Calculations on an isolated sheet of rhombohedral SbI3 in R-3, No. 148 (1-layer) with DFT (LDA) yield a cleavage energy of 0.2 J m-2. Calculations on the orthorhombic BaI2 (001) surface in Pnma, No. 62 (21.7 Å slab) with HSE06@PBE yield a theoretical E_g of 4.4 eV. Calculations on Ge with DFT-PBE yield an average volume per atom of 24 Å3/atom. Experimentally, it has a volume of 22.64 Å³/atom (298 K, diffraction). Calculations on C incorporated on the N sublattice (C_N) (site 2 of 4) in α-Si3N4 in P31c, No. 159 (1/16 substitution) with DFT (r2SCAN) (remark: doubtful: the moment doesn't fit the electron count, so bands are partly filled on this k-mesh) yield a total magnetization of the cell of 0.501 μ_B and a highest spin magnetic moment among all atomic sites of 0.208 μ_B. With DFT-PBE, we obtain for the (001) surface of SiGe in Pmma (22.4 Å film, hydrogen-capped) a nucleus-to-nucleus film thickness excluding hydrogen atoms of 20.88 angstrom and a shortest distance between non-H atoms of 2.388 angstrom. Calculations on VSeTe in P-3m1 with DFT (LDA) yield a net magnetization of 0.3 μB per atom. With PBE+D3(BJ), we obtain for monoclinic W3MoS6Se2 in Cm, No. 8 a hole effective mass (harmonic mean over directions) of 0.704 m_0. Calculations on a thin (110)-oriented layer of KCl (ca. 11 Å thick) with DFT-PBE yield an E_vac − E_CBM of 1.5 eV. Calculations on the monoclinic W2MoCrN4 (010) surface in Cm, No. 8 (5.7 Å slab) with DFT (r2SCAN) yield an electronic DOS in a window of about ±0.2 eV centered on the Fermi energy of 0.399 states/eV per atom, a spin polarization ratio near the Fermi energy of 8.63 % and a highest spin magnetic moment among all atomic sites of 1.579 μ_B. Calculations on an isolated sheet of monoclinic Ge2SSe in P21/m, No. 11 (3-layer stack) with WC yield a theoretical E_g of 1.0 eV. Experiment gives bulk Ge2SSe (alloy, Pnma) a band gap of 1.38 eV (polarised absorption and photoreflectance). With MACE-MPA-0 (machine-learned potential), we obtain for Ge incorporated on the Al sublattice (Ge_Al) (site 1 of 2) in monoclinic Ga3AlSb4 in Pm, No. 6 (1/4 substitution) a ΔE_sub of 0.8 eV. With DFT-PBEsol, we obtain for Ga incorporated on the Si sublattice (Ga_Si) (site 2 of 5) in monoclinic Si5C3Ge2 in Cm, No. 8 (1/15 substitution) an electronic DOS in a window of about ±0.4 eV centered on the Fermi energy of 0.179 states/eV per atom. With DFT-PBEsol, we obtain for trigonal HgZnSeTe in P3m1, No. 156 a unit-cell edge length a of 4.277 angstrom and a unit-cell edge length c of 7.155 angstrom. Calculations on the cubic InN (110) surface in F-43m, No. 216 (5.3 Å slab) with PBE+D4 yield an E_vac − E_CBM of 4.6 eV. As measured, InN (P63mc) has an electron affinity of 5.8 eV (approximate value). With DFT-PBEsol, we obtain for the (100) surface of NiCo2Si6 in Immm (3.8 Å film) an E_surf of 1.8 J m-2. Calculations on the tetragonal SnS2 (110) surface in I-42d, No. 122 (9.7 Å slab) with DFT (r2SCAN) yield a theoretical E_g of 2.0 eV. When bulk SnS2 (2H polytype, hexagonal layered, P-3m1) is measured, the band gap is 2.48 eV (single crystal, 0 K, FTIR optical absorption).